Computed values

Ruddlesden-Popper Ba2SnO4 (I4/mmm), (001) surface, 13.3 Å film | DFT (PBEsol) | ionization energy 3.78 eV
Cd₂ZrO₄ (No. 141), chlorine replacing oxygen (Cl_O), site fraction 1/16 | MACE-MPA-0 (machine-learned potential) | substitution energy 1.39 eV
SnSiC₂(11-20) slab (No. 186), 8.4 Å thin film | r2SCAN meta-GGA | calculated smallest direct gap 0.541 eV
orthorhombic strontium stannate(001) slab (No. 62), 8.7 Å thin film | rigid-ion Morse (force field) | surface energy 1.70 J/m2
Nb₂AsP(010) slab (No. 44), 6.9 Å thin film | PBE+rVV10L (remark: doubtful: it includes the strain energy of another functional's geometry) | surface energy 2.63 J/m2
tetragonal hafnium oxide(100) slab, 19.7 Å thin film | HSE06@PBE | ionization energy 6.98 eV
PAsO₄ (No. 62) | PBE+D3(BJ) | volume 12.8 Å³/atom; vs measured: volume = 12.71 Å³/atom (diffraction)
Sc₂AlN₃, thin (10-10)-oriented layer, approx. thickness: 8 Å, orientation: {211} (parent cubic basis), substitution: Lu for outermost Sc | DFT (PBEsol) | ionization energy 3.31 eV
Sc₃AlN₄(010) slab (No. 12), 7.8 Å thin film | r2SCAN meta-GGA | ionization energy 3.56 eV
Sn₂GeSe₆ (No. 162), isolated sheet, 2L | r2SCAN+rVV10 | calculated smallest direct gap 0.947 eV
Ru₂CoCuAl₈ (No. 123) | r2SCAN meta-GGA | formation energy -0.42 eV/atom
SiGeN₂O(100) slab (No. 4), 4.8 Å thin film | HSE06@PBE | calculated band gap 3.96 eV